Computed values

Compound, Symmetry, Case, Functional, Remark, Result, measured
zinc-blende ZnS, -, uniaxial strain ε = -3% along [001], PBEsol on HSE06 bands with spin–orbit coupling, -, "electron mobility at 300 K (mean over directions) 451.7 cm²/(V s); electron mobility at 300 K (along the stress) 450.0 cm²/(V s); electron mobility at 300 K (across the stress, on average) 452.5 cm²/(V s); hole mobility at 300 K (mean over directions) 65.41 cm²/(V s); hole mobility at 300 K (along the stress) 83.66 cm²/(V s); hole mobility at 300 K (across the stress, on average) 56.29 cm²/(V s)", "unstrained ZnS (F-43m): electron mobility 110 cm²/(V s) (295 K); unstrained ZnS (β, zincblende, F-43m): hole mobility 10 cm²/(V s)"
rhombohedral ordered Ga0.6Al0.4P0.2Sb0.8, "R3m, No. 160", -, r²SCAN, without LO-TO splitting, highest zone-center phonon frequency 349 cm-1, -
rhombohedral ordered In0.6Al0.4P0.4As0.6, "R3m, No. 160", +1% (0001) biaxial strain, DFT-LDA, -, "energy relative to the unstrained cell 2.171 meV/atom; mean in-plane stress, positive in tension 1.404 GPa", -
rhombohedral AlBiF6, "R-3, No. 148", -, SevenNet-l3i5 (machine-learned potential), -, elastic constant C44 35.03 GPa; Poisson's ratio (Hill average) -0.038; longitudinal speed of sound in a polycrystal 2.955 km/s; transverse speed of sound in a polycrystal 2.127 km/s; elastic Debye temperature 275.3 K, -
Ag3AsS4, Pmn21, -, r2SCAN-L, -, calculated band gap 0.82 eV, -
triclinic ordered CaAl3.5Ga0.5O7, "P1, No. 1", -, r2SCAN+D3(BJ)-ATM, -, mean electronic relative permittivity 2.732; long-wavelength refractive index (mean over directions) 1.653, -
Si3Sn, Pm-3m, -, rev-vdW-DF2, -, volume 18.6 Å³/atom, -
Mg3Sc4Hf, P4/mmm, -, HISS, -, density of states within about 0.2 eV of the Fermi level 0.572 states/eV per atom, -
orthorhombic Mg3SSe2, "Immm, No. 71", external pressure of 10 GPa, GGA-PBEsol, -, lowest optical phonon at the zone centre (negative if imaginary) 114.8 cm⁻¹; mean lattice thermal conductivity at 300 K 16.40 W/(m K); mean lattice thermal conductivity at 300 K with a single isotope of each element 17.10 W/(m K), -
monoclinic Hg3PbSe2Te2, "Cm, No. 8", -, GGA-PBEsol, -, formation energy -0.18 eV/atom, -
tetragonal LuGeS, "P4/nmm, No. 129", -, GGA-PBEsol, -, bulk modulus 91 GPa, -
tetragonal Ag2MgSiS4, "I-42m, No. 121", -, vdW-DF-C09, -, mean electron effective mass 0.22 m_e, -
hexagonal SrLiSb, "P-6m2, No. 187", -, PBEsol+D3, doubtful: the gap is so narrow that the bands may be inverted, hole mass (harmonic mean over directions) 0.396 m_e, -
GaAl3BAs5, R3m, -, AM05, -, calculated band gap 0.24 eV, -
Fr4ZnP2, R-3m, -, SCAN, -, hole mass (harmonic mean over directions) 1.070 m_e, -
trigonal MnCd2I6, "P-31m, No. 162", -, HSE, -, largest spin moment on one atom 4.544 μB, -